DFT results

We ran r²SCAN+rVV10 on La5Li6Se8 (R-3m, No. 166) and found that its atomic volume is 23.3 Å³/atom.
We ran r²SCAN on GaCo4Fe3 (R-3m, No. 166) and found that its atomic volume is 11.4 Å³/atom.
We ran r²SCAN+rVV10 on rubidium germanide (RbGe) (P-43n, No. 218) and found that its atomic volume is 35.2 Å³/atom. Experiment gives it a volume of 35.92 Å³/atom (296 K, diffraction).
We ran r²SCAN0 on Rb3ReO5 (P-1) and found that its atomic volume is 21.5 Å³/atom.
We ran r²SCAN on Ca2OCl2 (C2/c, No. 15) and found that its atomic volume is 21.8 Å³/atom.
We ran r²SCAN on Au3MgBa3 (C2/m, No. 12) and found that its atomic volume is 32.2 Å³/atom.
When HfAl6MgSr6O18 (R-3, No. 148) is calculated with r²SCAN, the atomic volume is 14.2 Å³/atom.
We ran r²SCAN+rVV10 on Cu3AsS3 (R3c, No. 161) and found that its atomic volume is 17.6 Å³/atom.
We ran r²SCAN on V3SiC (Cmcm, No. 63) and found that its atomic volume is 11.4 Å³/atom.
We ran r²SCAN on zinc-blende gallium(III) phosphide and found that its atomic volume is 20.3 Å³/atom. Experiment gives it a volume of 20.24 Å³/atom (diffraction).
We ran GGA-PBEsol on Sc3PbTe6 (C2/m, No. 12) and found that its atomic volume is 31.9 Å³/atom.
When YTcRu (Ima2) is calculated with r²SCAN, the atomic volume is 18.1 Å³/atom.
When HgCaK2SbAs (Pmc21, No. 26) is calculated with r²SCAN+rVV10, the atomic volume is 28.8 Å³/atom.
When lithium metaborate (LiBO2) (Cmc21, No. 36) is calculated with r²SCAN, the atomic volume is 9.5 Å³/atom. As measured, LiBO2 (P21/c) has a volume of 9.26 Å³/atom (diffraction).
We ran r²SCAN on Ba2GeP4 (I-42d) and found that its atomic volume is 26.9 Å³/atom.
We ran r²SCAN+rVV10 on SnLa2S5 (Pbam, No. 55) and found that its atomic volume is 22.5 Å³/atom.
When VTa2Si6 (C222, No. 21) is calculated with revTPSS, the atomic volume is 13.7 Å³/atom.
When Si3C4 (Pbam) is calculated with r²SCAN+rVV10, the atomic volume is 10.0 Å³/atom.
When Os3RuTi4 (R-3m, No. 166) is calculated with r²SCAN, the atomic volume is 14.6 Å³/atom.
We ran r²SCAN on Pt3Ni2 (C2/m, No. 12) and found that its atomic volume is 13.6 Å³/atom.
We ran HSE on beta-lead(IV) oxide and found that its atomic volume is 13.9 Å³/atom. Measurements on it find a volume of 13.87 Å³/atom (diffraction).
We ran r²SCAN on V3TaHf3C3Cl8 (P3m1, No. 156) and found that its atomic volume is 18.5 Å³/atom.
We ran r²SCAN on Li3MgHf8Zr4N16 (P4/mmm) and found that its atomic volume is 11.3 Å³/atom.
We ran r²SCAN+rVV10 on AlScCO (P-3m1, No. 164) and found that its atomic volume is 11.8 Å³/atom. Experimentally, AlScCO (R-3m) has a volume of 11.55 Å³/atom (293 K, diffraction).